Calculated properties

Within r2SCAN+rVV10, monoclinic TaNi3 is found to have a magnetic moment of 0.00 μB per atom.
Measurements on Er (P63/mmc) find a saturation moment per atom of 9.1 μB. Within vdW-DF-cx, Er (space group P63/mmc) (remark: 4f moments left out) is found to have a magnetic moment of 0.00 μB per atom.
Within r2SCAN meta-GGA, L21 Ru2VGe is found to have a magnetic moment of 0.25 μB per atom.
Measurements on Co3Sn2S2 (R-3m) find a saturation moment per atom of 0.1329 μB (shandite, magnetometry). shandite-type Co3Sn2S2 was studied in vdW-DF3-opt2, where its magnetic moment equals 0.14 μB per atom.
Heusler Ni2ZrAl was studied in revPBE+D3, where its magnetic moment equals 0.00 μB per atom.
Within r2SCAN-L, UN (space group Fm-3m) (remark: in its own antiferromagnetic order) is found to have a magnetic moment of 0.00 μB per atom.
As measured, Cu2MnIn (Fm-3m) has a saturation moment per atom of 1 μB. full-Heusler Cu2MnIn was studied in PBE0, where its magnetic moment equals 1.05 μB per atom.
Within PBE0, CuAl2O4 (space group Fd-3m) (remark: in its own antiferromagnetic order) is found to have a magnetic moment of 0.00 μB per atom.
Within HSEsol, ilmenite-type CoTiO3 (remark: in its own antiferromagnetic order) is found to have a magnetic moment of 0.00 μB per atom.
Within PBE+D3, rock-salt CrN (remark: in its own antiferromagnetic order) is found to have a magnetic moment of 0.00 μB per atom.
Within r2SCAN+D4, A15 Cr3Si (remark: in its own antiferromagnetic order) is found to have a magnetic moment of 0.00 μB per atom.
CeCo3B2 (space group P6/mmm) was studied in DFT (PBEsol), where its magnetic moment equals 0.00 μB per atom.